At the r²SCAN level, a Pb-on-Mg substitution in rhombohedral MgY3O in R-3m (substituted fraction x = 1/7) shows a substitution energy of -1.42 eV.
At the HSE level, a neutral vanadium-on-Mn antisite defect in triclinic Mn2V2O7 in P-1 (66-atom host supercell) (remark: doubtful) shows a calculated widest gap near the Fermi level of 1.090 eV. As measured, undoped Mn2V2O7 (beta, monoclinic thortveitite-like, C2/m) has a band gap of 1.75 eV (powder, UV-vis diffuse reflectance).
According to r2SCAN-L, a Ta-on-Sc substitution in tetragonal Sc2ZrCo3 in P4/mmm (substituted fraction x = 1/8) has a density of states within about 0.4 eV of the Fermi level of 0.466 states/eV per atom, a spin polarisation near the Fermi level of 50.41 % and a largest spin moment on one atom of 1.068 μB.
According to HSE, monoclinic BiSbGeO5 in Cm (remark: doubtful: it includes the strain energy of another functional's geometry) has an energy of mixing from Bi2GeO5 and Sb2GeO5 in the Cmc21 structure of 3.449 meV/atom.
According to HSE, the (100) surface plane of tetragonal MgZn3O4 in I4/mmm (thickness t = 8.5 Å) has a mean distance to the nearest neighbour of 2.109 Å, a distance between the film's outermost nuclei of 6.445 Å and a shortest distance between two atoms of 2.067 Å.
At the WC level, the (110) surface plane of tetragonal WIr in P4/mmm (thickness t = 5.8 Å) (remark: doubtful: it includes the strain energy of another functional's geometry) shows a surface energy of 3.95 J/m².
At the GGA-PBEsol level, tetragonal Ta2VFe in P4/mmm shows a density of states within about 0.2 eV of the Fermi level of 0.667 states/eV per atom, a mean Fermi velocity of 3.986 10⁵ m/s, a spin polarisation near the Fermi level of 11.23 %, a shear modulus (Hill average) of 88.11 GPa, a Young's modulus (Hill average) of 234.0 GPa and an elastic constant C11 of 354.6 GPa.
At the r²SCAN level, orthorhombic Au2Cu4MgZn in C222 shows a mean distance from Mg to its 12 nearest neighbours of 2.708 Å.